Calculated properties

Q: What does r2SCAN+rVV10 give for an Ac3Pb4(113) slab in Cmcm?
A: The surface energy is 0.82 J/m².

Task: estimate the r2SCAN+rVV10 result for a Sc6GeS3(20-1) slab in P21/m.
Answer: surface energy 1.14 J/m²

Task: estimate the r2SCAN+rVV10 result for Y2O2(SO4) in C2/c.
Answer: formation energy -3.02 eV per atom

Q: What does r²SCAN give for Ra4TiO6 in I4/mmm?
A: The formation energy is -2.91 eV per atom.

Task: estimate the HSEsol result for Ag7BeCdIn23As16Se16 in P1.
Answer: computed band gap 0.48 eV

Task: estimate the r2SCAN+rVV10 result for Ba2BiGaO6 in Fm-3m.
Answer: formation energy -2.25 eV per atom

Q: What does the study of a defect in HSE06 (with r2SCAN's lattice and size correction) give for an interstitial hydrogen atom in palmierite-type Ba3V2O8?
A: The defect's donor level by HSE06, below the conduction-band bottom is 1.83 eV, the defect's acceptor level by HSE06, above the valence-band top is 4.89 eV, the defect's deepest level by HSE06, from the nearer band edge is 1.83 eV and the formation energy of interstitial H⁺ at the valence-band top, from H2 gas, by HSE06 is -2.41 eV.

Q: What does r2SCAN+U give for the (10-14) surface of Ni2AlTaO6 in R3?
A: The surface energy is 1.22 J/m².

Q: What does r²SCAN give for ZnH2 in I-42d?
A: The formation energy is 0.07 eV per atom.

Q: What does r²SCAN give for CaNi3ZnC in P6/mmm?
A: The formation energy is -0.26 eV per atom.

Q: What does the study of doping limits (r2SCAN, against HSE06's band edges) give for KAlAs4 in Pnma?
A: The p-type doping limit above the valence-band top is 0.03 eV and the n-type doping limit below the conduction-band bottom is -0.36 eV.

Q: What does r²SCAN give for Y4Zr5W2C8 in P2/m?
A: The volume is 16.1 Å³ per atom.

Task: estimate the r2SCAN+rVV10, without spin-orbit coupling, at 300 K result for GaS in P42/m.
Answer: density-of-states mass of the electrons 1.98 mₑ and density-of-states mass of the holes 5.74 mₑ

Q: What does G0W0 with the Bethe-Salpeter equation (from r2SCAN) give for Al2Ge5O13 in C2/c?
A: The computed optical gap by G0W0 and the Bethe-Salpeter equation is 5.44 eV, the energy of the lowest direct exciton by G0W0 and the Bethe-Salpeter equation is 5.44 eV and the computed binding energy of the exciton that the optical gap counts is 0.31 eV.

Task: estimate the HSE result for alpha-BiFeO3.
Answer: computed least direct gap 3.48 eV

Task: estimate the HSE result for LiFeO2 in Fd-3m.
Answer: magnetic moment 1.25 μB per atom

Q: What does r²SCAN give for Rb3TlF4 in Pm-3m?
A: The formation energy is -2.61 eV per atom.

Q: What does r²SCAN give for CaAcSi2 in Amm2?
A: The shear modulus is 38 GPa and the Young's modulus is 94 GPa.

Q: What does r²SCAN give for Ni4Al3Ge in Im-3m?
A: The magnetic moment is 0.00 μB per atom.

Task: estimate the HSE result for ZnHfO3 in R3c.
Answer: computed least direct gap 5.34 eV, density 8.36 g/cm³ and energy above competing phases 73 meV/atom

Q: What does revTPSS give for interstitial H in CrTiN2 in I41/amd (remark: in a cell of 16 atoms)?
A: The binding energy of one added H atom is -2.43 eV and the volume that one added H atom takes up is 3.8 Å³.

In the lab, YFeO3 (Pnma) shows a density of 5.667 g/cm³ (perovskite, from unit-cell volume).
Q: What does r2SCAN+U give for orthorhombic YFeO3 in Pnma?
A: The density is 5.67 g/cm³ and the energy above competing phases is -12 meV/atom.

In experiments on PbO (P4/nmm), the volume is 19.68 Å³/atom (77 K, diffraction).
Task: estimate the r2SCAN+rVV10 result for PbO in Cmcm.
Answer: volume 22.7 Å³ per atom

Q: What does r2SCAN+U+rVV10 give for Cu5O5N in P-1?
A: The computed band gap is 1.05 eV.

Task: estimate the derived from a search for surface states (r2SCAN) result for Ag2MgSiSe3S in Cm.
Answer: share of the crystal's semilocal gap that the face keeps 100 %

Q: What does r2SCAN+rVV10 give for BiSc5Te4 in Immm?
A: The volume is 25.5 Å³ per atom.

Task: estimate the r2SCANh result for Fe8SiO3(PO4)(P2O7)3 in P1.
Answer: band gap by r2SCANh 0.40 eV

Task: estimate the band alignment (HSE06, as a correction to r2SCAN) result for a ZnHfTa2O8(101) slab in P2 (remark: a learned potential puts a cut that couldn't be used 0.22 J/m² lower).
Answer: barrier for electrons from cubic SiC by HSE06 1.31 eV, barrier for holes from cubic SiC by HSE06 1.96 eV and limiting barrier from cubic SiC by HSE06 at the most stable face 1.31 eV

Q: What does HSE give for Ca2Hf3O8 in C2/m?
A: The computed least direct gap is 5.96 eV and the computed band gap with spin-orbit coupling is 5.82 eV.

Q: What does r2SCAN+rVV10 give for a Na4Li3Ba8AgTe8F8(102) slab in P-42m?
A: The surface energy is 0.60 J/m².

Task: estimate the RPBE result for the (10-11) surface of Mo3S3Br in R-3.
Answer: adsorption energy of H by RPBE 0.24 eV, adsorption energy of OH by RPBE 0.27 eV and adsorption energy of H less that of OH by RPBE -0.03 eV

Q: What does HSE give for TiGeO4 in Cmcm?
A: The computed least direct gap is 3.50 eV, the density is 4.39 g/cm³ and the energy above competing phases is 132 meV/atom.